Calculated properties

Crystal & Symmetry & Functional & Result & observed \\
\hline
HgCdAsBr & Pmma & r2SCAN+D4 & electron density-of-states effective mass 0.19 m₀; minimum energy separation to the next conduction band for states near the CBM 0.87 eV; effective electron mass mn* in the direction of lowest mass 0.14 m₀; heaviest principal electron mass 0.27 m₀; energy separation to the next conduction band at the CBM 1.01 eV; hole DOS mass 2.47 m₀ & - \\
ThOS & P4/nmm & r²SCAN & electron density-of-states effective mass 0.55 m₀; effective electron mass mn* in the direction of lowest mass 0.42 m₀; heaviest principal electron mass 1.00 m₀; energy separation to the next conduction band at the CBM 1.36 eV; hole DOS mass 1.38 m₀; hole effective mass in the lightest direction 0.80 m₀ & - \\
InSBr & Pmmn & r²SCAN & electron density-of-states effective mass 0.89 m₀; effective electron mass mn* in the direction of lowest mass 0.36 m₀; heaviest principal electron mass 0.89 m₀; energy separation to the next conduction band at the CBM 0.02 eV; hole DOS mass 2.24 m₀; hole effective mass in the lightest direction 0.42 m₀ & - \\
cubic pyrochlore Y2Ge2O7 & - & r²SCAN & electron density-of-states effective mass 0.34 m₀; effective electron mass mn* in the direction of lowest mass 0.35 m₀; heaviest principal electron mass 0.35 m₀; energy separation to the next conduction band at the CBM 1.54 eV; hole DOS mass 11.00 m₀; hole effective mass in the lightest direction 2.58 m₀ & - \\
CrSI & Pmmn & r2SCAN+rVV10 & electron density-of-states effective mass 2.60 m₀; effective electron mass mn* in the direction of lowest mass 0.28 m₀; heaviest principal electron mass 24.32 m₀; energy separation to the next conduction band at the CBM 0.03 eV; hole DOS mass 1.37 m₀; hole effective mass in the lightest direction 0.75 m₀ & - \\
AlGeTe & R-3m & r²SCAN & electron density-of-states effective mass 0.12 m₀; effective electron mass mn* in the direction of lowest mass 0.07 m₀; heaviest principal electron mass 0.46 m₀; energy separation to the next conduction band at the CBM 1.24 eV; hole DOS mass 0.47 m₀; hole effective mass in the lightest direction 0.14 m₀ & - \\
NaSnN & P63mc & r2SCAN+rVV10 & electron density-of-states effective mass 0.22 m₀; effective electron mass mn* in the direction of lowest mass 0.22 m₀; heaviest principal electron mass 0.24 m₀; energy separation to the next conduction band at the CBM 1.49 eV; hole DOS mass 6.94 m₀; hole effective mass in the lightest direction 0.52 m₀ & - \\
BaHfN2 & P4/nmm & r²SCAN & electron density-of-states effective mass 1.00 m₀; effective electron mass mn* in the direction of lowest mass 0.22 m₀; energy separation to the next conduction band at the CBM 0.14 eV; hole DOS mass 2.96 m₀; hole effective mass in the lightest direction 0.61 m₀; maximum eigenvalue of the hole effective-mass tensor 3.61 m₀ & - \\
Ga2GeS4 & P-3m1 & r2SCAN+rVV10 & electron density-of-states effective mass 0.60 m₀; effective electron mass mn* in the direction of lowest mass 0.31 m₀; heaviest principal electron mass 0.45 m₀; energy separation to the next conduction band at the CBM 0.35 eV; hole DOS mass 7.24 m₀; hole effective mass in the lightest direction 0.98 m₀ & - \\
Tl2HfCl6 & Fm-3m & r²SCAN & electron density-of-states effective mass 5.311 m₀; effective electron mass mn* in the direction of lowest mass 2.333 m₀; heaviest principal electron mass 2.333 m₀; energy separation to the next conduction band at the CBM 0.00 eV; hole DOS mass 8.899 m₀; hole effective mass in the lightest direction 1.906 m₀ & - \\
BeSnN2 & Pna21 & r²SCAN & electron density-of-states effective mass 0.23 m₀; effective electron mass mn* in the direction of lowest mass 0.23 m₀; heaviest principal electron mass 0.27 m₀; energy separation to the next conduction band at the CBM 1.96 eV; hole DOS mass 1.19 m₀; hole effective mass in the lightest direction 0.48 m₀ & - \\
Li2BiO2(OH) & Pm & r2SCAN+D4 & electron density-of-states effective mass 0.64 m₀; minimum energy separation to the next conduction band for states near the CBM 3.07 eV; effective electron mass mn* in the direction of lowest mass 0.20 m₀; heaviest principal electron mass 5.53 m₀; energy separation to the next conduction band at the CBM 3.19 eV; hole DOS mass 1.63 m₀ & - \\
rhombohedral InSe & - & r2SCAN+rVV10 & electron density-of-states effective mass 0.12 m₀; effective electron mass mn* in the direction of lowest mass 0.09 m₀; heaviest principal electron mass 0.15 m₀; energy separation to the next conduction band at the CBM 1.74 eV; hole DOS mass 0.67 m₀; hole effective mass in the lightest direction 0.11 m₀ & electron mass = 0.124 m_e (layered, single crystal, in the basal plane, 4 K, oscillatory magnetoabsorption with nonparabolicity fit), hole mass = 0.17 m_e (γ, along c, photoluminescence) \\
LiSrBi & P63/mmc & r2SCAN+rVV10 & electron density-of-states effective mass 1.14 m₀; effective electron mass mn* in the direction of lowest mass 0.29 m₀; heaviest principal electron mass 0.91 m₀; energy separation to the next conduction band at the CBM 0.82 eV; hole DOS mass 0.36 m₀; hole effective mass in the lightest direction 0.10 m₀ & - \\
TlNbOBr4 & C2 & r2SCAN+rVV10 & electron density-of-states effective mass 2.94 m₀; effective electron mass mn* in the direction of lowest mass 0.46 m₀; energy separation to the next conduction band at the CBM 2.46 eV; hole DOS mass 0.87 m₀; hole effective mass in the lightest direction 0.32 m₀; maximum eigenvalue of the hole effective-mass tensor 1.80 m₀ & - \\
KTlBi2S4 & P2/m & r²SCAN & electron density-of-states effective mass 0.25 m₀; effective electron mass mn* in the direction of lowest mass 0.19 m₀; heaviest principal electron mass 0.46 m₀; energy separation to the next conduction band at the CBM 0.58 eV; hole DOS mass 0.26 m₀; hole effective mass in the lightest direction 0.26 m₀ & - \\